First-principles data

Calculations on CuZnNiO3 (Cm, #8) with r2SCAN+U (remark: the magnetic order is undecided) yield a maximum magnetic moment on an individual atom of 1.64 μ_B, a spontaneous magnetization of 0.19 T, an absolute value of the spin polarization at EF of 93 % and a lowest energy among non-FM spin configurations, referenced to FM of -80 meV per magnetic atom. Calculations on MnZrN2 (P3m1, #156) with r2SCAN yield a maximum magnetic moment on an individual atom of 3.60 μ_B, a spontaneous magnetization of 0.00 T and a lowest energy among non-FM spin configurations, referenced to FM of -330 meV per magnetic atom. With r2SCAN, we obtain for Gd3Ni2Pb (Cmcm) a maximum magnetic moment on an individual atom of 7.32 μ_B, a spontaneous magnetization of 1.85 T, an absolute value of the spin polarization at EF of 56 % and a lowest energy among non-FM spin configurations, referenced to FM of 13 meV per magnetic atom. With r2SCAN, we obtain for Co3PdCu4Be2 (P4/mmm) a maximum magnetic moment on an individual atom of 1.60 μ_B, a spontaneous magnetization of 0.00 T, an absolute value of the spin polarization at EF of 0.00 % and a lowest energy among non-FM spin configurations, referenced to FM of -17 meV per magnetic atom. With r2SCAN+U+rVV10, we obtain for Zn2MnSnO6 (Pc, #7) a maximum magnetic moment on an individual atom of 2.64 μ_B, a spontaneous magnetization of 0.00 T and a lowest energy among non-FM spin configurations, referenced to FM of -2 meV per magnetic atom. With r2SCAN+U, we obtain for Fe7(BF4)2F19 (R-3, #148) a maximum magnetic moment on an individual atom of 4.09 μ_B, a spontaneous magnetization of 0.13 T and a lowest energy among non-FM spin configurations, referenced to FM of -125 meV per magnetic atom. With r2SCAN, we obtain for LiMn2Pd3 (P4/nmm) a maximum magnetic moment on an individual atom of 4.15 μ_B, a spontaneous magnetization of 0.01 T, an absolute value of the spin polarization at EF of 1 % and a lowest energy among non-FM spin configurations, referenced to FM of -74 meV per magnetic atom. With r2SCAN+rVV10, we obtain for Ag2MnSnTe4 (I-42m, #121) a maximum magnetic moment on an individual atom of 4.35 μ_B, a spontaneous magnetization of 0.00 T and a lowest energy among non-FM spin configurations, referenced to FM of -15 meV per magnetic atom. Calculations on Ni2Pd6Te (I4/mmm, #139) with PBEsol (remark: the magnetic order is undecided) yield a maximum magnetic moment on an individual atom of 0.81 μ_B, a spontaneous magnetization of 0.21 T, an absolute value of the spin polarization at EF of 60 % and a lowest energy among non-FM spin configurations, referenced to FM of 3 meV per magnetic atom. Calculations on Rb3Cu4F12 (Im-3m, #229) with PBEsol (remark: the magnetic order is undecided) yield a maximum magnetic moment on an individual atom of 0.35 μ_B, a spontaneous magnetization of 0.00 T, an absolute value of the spin polarization at EF of 0.00 % and a lowest energy among non-FM spin configurations, referenced to FM of -2 meV per magnetic atom. Calculations on lithium hypomanganate (Pnma, #62) with r2SCAN+U yield a maximum magnetic moment on an individual atom of 1.56 μ_B, a spontaneous magnetization of 0.00 T and a lowest energy among non-FM spin configurations, referenced to FM of -1 meV per magnetic atom. Calculations on Cs3FeI3Br2F (Pc, #7) with r2SCAN+U yield a maximum magnetic moment on an individual atom of 3.67 μ_B, a spontaneous magnetization of 0.00 T and a lowest energy among non-FM spin configurations, referenced to FM of -4.1 meV per magnetic atom. Calculations on Fe3Ga5O12 (Pm) with r2SCAN yield a maximum magnetic moment on an individual atom of 3.88 μ_B, a spontaneous magnetization of 0.00 T and a lowest energy among non-FM spin configurations, referenced to FM of -50 meV per magnetic atom. With r2SCAN+U, we obtain for Ni2CoMoO6 (Cmmm, #65) a maximum magnetic moment on an individual atom of 1.75 μ_B, a spontaneous magnetization of 0.00 T and a lowest energy among non-FM spin configurations, referenced to FM of -9 meV per magnetic atom. Calculations on Zr5FeAu2 (R-3m, #166) with r2SCAN yield a maximum magnetic moment on an individual atom of 2.11 μ_B, a spontaneous magnetization of 0.12 T, an absolute value of the spin polarization at EF of 17 % and a lowest energy among non-FM spin configurations, referenced to FM of 11 meV per magnetic atom. With r2SCAN, we obtain for Sc3Co3RuPd2In3 (Imm2, #44) a maximum magnetic moment on an individual atom of 1.47 μ_B, a spontaneous magnetization of 0.00 T, an absolute value of the spin polarization at EF of 0.00 % and a lowest energy among non-FM spin configurations, referenced to FM of -41 meV per magnetic atom. Calculations on La2Ni2Se5 (P2_1/m, #11) with r2SCAN+rVV10 yield a maximum magnetic moment on an individual atom of 1.25 μ_B, a spontaneous magnetization of 0.00 T and an absolute value of the spin polarization at EF of 0.00 %. With r2SCAN+U, we obtain for Cu3Fe8GeO16 (P-4m2) (remark: the magnetic order is undecided) a maximum magnetic moment on an individual atom of 3.94 μ_B, a spontaneous magnetization of 0.04 T, an absolute value of the spin polarization at EF of 100 % and a lowest energy among non-FM spin configurations, referenced to FM of -39 meV per magnetic atom. With r2SCAN, we obtain for ZrRu2O6 (P21/c) a maximum magnetic moment on an individual atom of 1.03 μ_B, a spontaneous magnetization of 0.00 T, an absolute value of the spin polarization at EF of 0.00 % and a lowest energy among non-FM spin configurations, referenced to FM of -44 meV per magnetic atom. With r2SCAN+rVV10, we obtain for K2MnTe2 (Ibam, #72) a maximum magnetic moment on an individual atom of 4.28 μ_B, a spontaneous magnetization of 0.00 T and a lowest energy among non-FM spin configurations, referenced to FM of -132 meV per magnetic atom. With r2SCAN+U, we obtain for CuZnMnGaO4 (I-4, #82) (remark: the magnetic order is undecided) a maximum magnetic moment on an individual atom of 4.06 μ_B, a spontaneous magnetization of 0.60 T, an absolute value of the spin polarization at EF of 100 % and a lowest energy among non-FM spin configurations, referenced to FM of 1 meV per magnetic atom. With r2SCAN+U, we obtain for Na5Co4O9 (C2/m, #12) (remark: the magnetic order is undecided) a maximum magnetic moment on an individual atom of 0.74 μ_B, a spontaneous magnetization of 0.07 T and a lowest energy among non-FM spin configurations, referenced to FM of -1 meV per magnetic atom. Calculations on CuWF8 (C2/c) with r2SCAN+rVV10 yield a maximum magnetic moment on an individual atom of 0.77 μ_B, a spontaneous magnetization of 0.00 T and a lowest energy among non-FM spin configurations, referenced to FM of -3 meV per magnetic atom. With r2SCAN, we obtain for LiGdHfO4 (Pnma, #62) (remark: the magnetic order is undecided) a maximum magnetic moment on an individual atom of 6.86 μ_B, a spontaneous magnetization of 0.00 T and a lowest energy among non-FM spin configurations, referenced to FM of -1 meV per magnetic atom. Calculations on TiV (Pm-3m, #221) with PBEsol yield a maximum magnetic moment on an individual atom of 1.27 μ_B, a spontaneous magnetization of 0.00 T, an absolute value of the spin polarization at EF of 0.00 % and a lowest energy among non-FM spin configurations, referenced to FM of -40 meV per magnetic atom. Calculations on Cu4O (C2/c, #15) with r2SCAN yield a maximum magnetic moment on an individual atom of 0.54 μ_B, a spontaneous magnetization of 0.03 T, an absolute value of the spin polarization at EF of 14 % and a lowest energy among non-FM spin configurations, referenced to FM of -33.8 meV per magnetic atom. Calculations on Cu24Fe2O15 (C2) with r2SCAN+U yield a maximum magnetic moment on an individual atom of 3.64 μ_B, a spontaneous magnetization of 0.00 T and a lowest energy among non-FM spin configurations, referenced to FM of -223 meV per magnetic atom. Calculations on V2O(PO4) (I41/amd) with r2SCAN+U yield a maximum magnetic moment on an individual atom of 1.92 μ_B, a spontaneous magnetization of 0.65 T, an absolute value of the spin polarization at EF of 100 % and a lowest energy among non-FM spin configurations, referenced to FM of 12.6 meV per magnetic atom. In experiments on V2O(PO4) (C2/c), the ordered moment is 1.2 μB (single crystal, for V, 4 K, single-crystal neutron diffraction). In experiments on VP0.5O2.5 (alloy, C2/c), the saturation moment per atom is 0.0675 μB (2 K, magnetisation). With r2SCAN+rVV10, we obtain for AuNbSbTe4 (R3m, #160) (remark: the magnetic order is undecided) a maximum magnetic moment on an individual atom of 0.55 μ_B, a spontaneous magnetization of 0.00 T, an absolute value of the spin polarization at EF of 0.00 % and a lowest energy among non-FM spin configurations, referenced to FM of -1 meV per magnetic atom. With r2SCAN, we obtain for W2Mo2Mn (P4/nmm, #129) a maximum magnetic moment on an individual atom of 2.99 μ_B, a spontaneous magnetization of 0.00 T, an absolute value of the spin polarization at EF of 0.00 % and a lowest energy among non-FM spin configurations, referenced to FM of -58 meV per magnetic atom. Calculations on LaMnHfO5 (P31m, #157) with r2SCAN+U yield a maximum magnetic moment on an individual atom of 3.34 μ_B, a spontaneous magnetization of 0.00 T and a lowest energy among non-FM spin configurations, referenced to FM of -4 meV per magnetic atom. Calculations on CaC2As2 (P-1, #2) with r2SCAN yield a maximum magnetic moment on an individual atom of 0.20 μ_B, a spontaneous magnetization of 0.00 T, an absolute value of the spin polarization at EF of 0.00 % and a lowest energy among non-FM spin configurations, referenced to FM of -9 meV per magnetic atom.